monoclinic Ga2Ge2O7 (001) surface (space group C2/c, no. 15), 9.3 Å thick film
functional: DFT (LDA)
calculated minimum direct energy gap: 2.712 eV

HgZnSSe (space group P3m1), (11-20) surface, 8.0 Å film
functional: PBEsol+U
calculated minimum direct energy gap: 1.293 eV

zinc-blende CdO
functional: DFT-HSE06
calculated minimum direct energy gap: 0.998 eV
observed: CdO (Fm-3m): smallest direct gap = 2.26 eV (polycrystal, optical, degenerate n-type, annealed at 900 C, Burstein-shifted, photocurrent spectroscopy)

HfSn2S5Se (space group Cm)
functional: DFT (LDA)
calculated minimum direct energy gap: 0.526 eV

MgTe (space group P63mc)
functional: PBE0@PBE
calculated minimum direct energy gap: 3.798 eV
observed: MgTe (zincblende, F-43m): band gap = 3.4 eV (direct, low temperature)

trigonal ordered In0.5Ga0.5N (11-20) surface (space group P3m1, no. 156), 10.1 Å thick film
functional: PBE+D3(BJ)
calculated minimum direct energy gap: 0.793 eV
observed: In0.5Ga0.5N (alloy, wurtzite, P63mc): band gap = 1.75 eV (film, 295 K, optical absorption)

tetragonal K2PtH4 (100) surface (space group I4/mmm, no. 139), 14.2 Å thick film
functional: HSE06@PBE
calculated minimum direct energy gap: 3.735 eV

trigonal SrMg2N2 (space group P-3m1, no. 164)
functional: PBE0@PBE
calculated minimum direct energy gap: 3.416 eV

orthorhombic ordered Rb0.5K0.5CuO2 (space group Amm2, no. 38)
functional: PW91
calculated minimum direct energy gap: 1.202 eV

orthorhombic ordered Mg0.5Cd0.25Zn0.25O (space group Amm2, no. 38)
functional: DFT-PBE
calculated minimum direct energy gap: 1.553 eV

rhombohedral ordered PbS0.5Se0.5 (11-20) surface (space group R-3m, no. 166), 4.3 Å thick film
functional: DFT-HSE06
calculated minimum direct energy gap: 2.498 eV
observed: bulk PbS0.5Se0.5 (alloy, Fm-3m): band gap = 0.33 eV (300 K)

monoclinic BaSeS (space group Cc, no. 9)
functional: PBE+D3
calculated minimum direct energy gap: 1.142 eV

orthorhombic ZnSb (space group Pbca), (001) surface, 4.0 Å film
functional: HSE06@PBE
calculated minimum direct energy gap: 1.615 eV

monoclinic AlSe (space group C2/m, no. 12)
functional: HSE06@PBE
calculated minimum direct energy gap: 2.812 eV

tetragonal PbSnTe2 (110) surface (space group P4/mmm, no. 123), 13.0 Å thick film
functional: DFT-PBE
calculated minimum direct energy gap: 0.742 eV

ordered Sr0.5Ca0.5H2, (010) surface slab, ca. 14 Å thick, in the ordered crystal's own setting
functional: DFT-HSE06
calculated minimum direct energy gap: 3.504 eV

hexagonal KSnAs (10-10) surface (space group P63mc, no. 186), 3.6 Å thick film
functional: DFT-r2SCAN
calculated minimum direct energy gap: 0.980 eV

CaZn2Sb2, (10-11) surface slab, roughly 14 Å in thickness, outermost Zn sites occupied by Sn
functional: DFT-r2SCAN
calculated minimum direct energy gap: 0.686 eV

Ge3Si (space group C2/m), (100) surface, 13.0 Å film, hydrogen-capped
functional: HSE06@PBE
calculated minimum direct energy gap: 1.364 eV

monoclinic In5GaSe4S2 (space group Cm, no. 8)
functional: PBEsol+D3(BJ)
calculated minimum direct energy gap: 0.454 eV

Na3As-type Na3P (0001) surface, 17.5 Å thick film
functional: HSE06@PBE
remark: doubtful: the k-mesh, or the interpolation on it, may be too coarse
calculated minimum direct energy gap: 1.100 eV

monoclinic ordered CdSe0.25Te0.75 (010) surface (space group Cm, no. 8), 9.2 Å thick film
functional: r2SCAN+D3(BJ)
calculated minimum direct energy gap: 1.872 eV

CuPt-ordered GaAlAs2 (space group R3m), (11-20) surface, 8.0 Å film
functional: revPBE
calculated minimum direct energy gap: 1.522 eV

rhombohedral GeSb2Se2Te2 (space group R3m, no. 160), isolated sheet, 1L nanosheet
functional: rev-vdW-DF2
calculated minimum direct energy gap: 0.499 eV

monoclinic ordered SnS1.5Se0.5 (space group Pm, no. 6)
functional: DFT-HSE06
calculated minimum direct energy gap: 1.519 eV

rhombohedral GaS (space group R-3m, no. 166), isolated sheet, 2-layer slab
functional: HSE06@PBE
calculated minimum direct energy gap: 3.054 eV
observed: GaS (3-layer polytype, R-3m): band gap = 2.55 eV (film, room-temperature photoluminescence)

SnOS (space group P213), (001) surface, 11.5 Å film
functional: DFT-PBE
calculated minimum direct energy gap: 1.087 eV

cubic BN (110) surface (space group F-43m, no. 216), 16.6 Å thick film
functional: DFT-PBE
calculated minimum direct energy gap: 2.997 eV
observed: BN (hexagonal (layered), P63/mmc): smallest direct gap = 6.42 eV (film, 300 K, photocurrent excitation spectroscopy)

Pb5S3Se2 (space group R-3m), (11-20) surface, 4.2 Å film
functional: DFT-PBEsol
calculated minimum direct energy gap: 1.652 eV

monoclinic ordered MoS1.5Se0.5 (space group C2/m, no. 12), isolated sheet, 2-layer slab
functional: HSE06@PBE
calculated minimum direct energy gap: 2.001 eV

rhombohedral ordered Si0.5Ge0.5 (11-20) surface (space group R-3m, no. 166), H-terminated 4.0 Å slab
functional: DFT-PBEsol
calculated minimum direct energy gap: 1.989 eV

monoclinic ordered W0.5Mo0.5S1.5Se0.5 (space group Cm, no. 8)
functional: HSE06@PBE
calculated minimum direct energy gap: 2.014 eV